First-principles data

[DFT (PBE)] MoGe2 (100) (space group Pnma, no. 62), 9.5 Å film: work function = 4.83 eV
[optB88-vdW] Ti (110) (space group Fm-3m, no. 225), 22.9 Å film: work function = 3.56 eV [experimental value: Ti (hcp, P63/mmc): work function 4.33 eV]
[RPBE] WMo6 (space group C2/m), (001) surface, 10.4 Å film: work function = 3.11 eV
[DFT (LDA)] delafossite PdCoO2 (space group R-3m), (11-20) surface, 4.2 Å film: work function = 5.10 eV [experimental value: PdCoO2 (R-3m): work function 7.8 eV (single crystal, (0001) face, scanning tunnelling microscopy)]
[DFT (PBE)] Ni2Ge (space group P63/mmc), (11-20) surface, 7.9 Å film: work function = 4.87 eV
[DFT (PBEsol)] half-Heusler MnPtSb (110), 8.7 Å film: work function = 4.55 eV
[BLYP] TiTaCN (11-20) (space group R3m, no. 160), 4.6 Å film: work function = 3.27 eV
[DFT (PBE)] ZrCuSi2 (100) (space group P4/nmm, no. 129), 5.5 Å film: work function = 4.22 eV
[DFT (PBEsol)] MgZnO2 (space group Cmmm), (100) surface, 11.6 Å film: work function = 5.98 eV
[DFT (r2SCAN)] W2Mo5 (001) (space group C2/m, no. 12), 10.3 Å film: work function = 3.93 eV
[DFT (PBEsol)] FeCo (space group Pm-3m), (110) surface, 7.9 Å film: work function = 4.98 eV
[DFT (PBE)] HfNbCN (space group R3m), (11-20) surface, 4.8 Å film: work function = 3.69 eV
[DFT (PBEsol)] C40 NbSi2 (space group P6222), (0001) surface, 6.6 Å film: work function = 4.14 eV [experimental value: NbSi2 (P6222): work function 4.19 eV (298 K)]
[DFT (PBE)] FePtNi2 (space group P-6m2), (11-20) surface, 7.9 Å film: work function = 4.66 eV
[r²SCAN+rVV10] CoNiSi2 (110) (space group Pmm2, no. 25), 8.6 Å film (remark: doubtful): work function = 5.01 eV
[DFT (PBE)] LaRhSi3 (space group I4mm), (100) surface, 12.7 Å film: work function = 3.96 eV
[DFT (PBE)] ZrV2N3 (10-10) (space group P-3m1, no. 164), 7.8 Å film: work function = 4.42 eV
[DFT (LDA)] Mo (001), 7.9 Å film: work function = 4.25 eV [experimental value: work function 4.53 eV (bcc, single crystal, (001) face)]
[DFT (PBEsol)] TiGeSi (001) (space group C2/c, no. 15), 10.9 Å film: work function = 4.01 eV
[DFT (PBE)] VAg3 (space group Pm-3m), (111) surface, 7.2 Å film: work function = 4.29 eV
[DFT (PBE)] Ag (111), 11.7 Å film: work function = 4.49 eV [experimental value: work function 4.6 eV (fcc, (111) face, 300 K, UPS secondary electron cutoff)]
[DFT (PBE)] WMo2 (001) (space group Fmmm, no. 69), 13.4 Å film: work function = 4.50 eV
[DFT (PBEsol)] marcasite CrSb2 (001), 6.3 Å film (remark: not the ground state): work function = 4.24 eV
[DFT (PBEsol)] tetragonal PtS (101), 6.0 Å film: work function = 5.52 eV
[DFT (LDA)] CoNiAlAs (010) (space group Pmc2_1, no. 26), 5.7 Å film: work function = 4.71 eV
[DFT (r2SCAN)] YPtBi (space group F-43m), (110) surface, 7.2 Å film: work function = 3.71 eV
[DFT (r2SCAN)] GeBi2Te4, Cd_Bi defect (site 2 of 2) in a sheet, 1 in 8 (remark: doubtful): work function = 5.14 eV
[DFT (r2SCAN)] full-Heusler TiFe2Sn (110), 4.2 Å film (remark: doubtful): work function = 4.23 eV
[RPBE] ordered BiSbSe0.5Te2.5, V_Te^{0} defect (site 3 of 5) in a sheet, 20-atom cell (remark: doubtful): work function = 4.24 eV
[DFT (PBE)] BaMnGe (100) (space group P4/nmm, no. 129), 3.9 Å film (remark: doubtful: this method may have relaxed the cell to another structure than the given one): work function = 3.56 eV
[DFT (LDA)] B27 FeB (001), 4.0 Å film: work function = 5.11 eV [experimental value: FeB (Pnma): work function 3.6 eV]
[DFT (PBE)] ordered Hf0.5Zr0.5, film with its surfaces parallel to the (11-20) planes, about 10 Å thick, with Mg for the outermost Hf: work function = 3.28 eV